{"formula": "CaMg2Se3", "sg": "P-3m1", "case": "on the lattice of CaMg2S3", "xc": "HSE", "computed direct gap Eg,dir [eV]": 3.961}
{"formula": "gamma-GaSe", "case": "+1.6% strain along the [11-20] axis, no transverse cell relaxation", "xc": "HSE06+D3", "computed band-gap energy [eV]": 1.72, "expt.": "unstrained GaSe (R3m): band gap = 2.01 eV (295 K, photoluminescence peak)"}
{"formula": "NaBiHf₂O₆", "sg": "Imm2, No. 44", "case": "+1% axial strain in the [001] direction", "xc": "HSE", "computed direct gap Eg,dir [eV]": 4.684, "strain energy Es [meV/atom]": 0.613, "uniaxial stress (tension positive) [GPa]": 1.555}
{"formula": "NaAuF₂", "sg": "R-3m, No. 166", "xc": "r²SCAN", "atomic volume [A^3/atom]": 14.9}
{"formula": "V₄AuC₂P", "sg": "P-6m2, No. 187", "xc": "GGA-PBEsol", "D(E) averaged from about 0.2 eV below to about 0.2 eV above EF [states/eV per atom]": 0.655, "Hill shear modulus [GPa]": 103.4, "VRH-averaged elastic modulus E [GPa]": 268.7, "single-crystal elastic constant C11 [GPa]": 358.3, "single-crystal elastic constant C12 [GPa]": 124.9, "single-crystal elastic constant C13 [GPa]": 171.0}
{"formula": "LaPtCu₂", "sg": "R3m, No. 160", "xc": "r²SCAN", "remark": "without LO-TO splitting", "maximum zone-center phonon frequency (no LO-TO splitting) [cm^-1]": 221}
{"formula": "LaGeNO2", "sg": "Imma", "xc": "BLYP", "remark": "doubtful", "hole conductivity effective mass (directional harmonic mean) [m0]": 0.899}
{"formula": "KNO₃-III", "case": "biaxially strained by +0.5% in the (10-10) plane", "xc": "GGA-PBEsol", "computed band-gap energy [eV]": 2.97}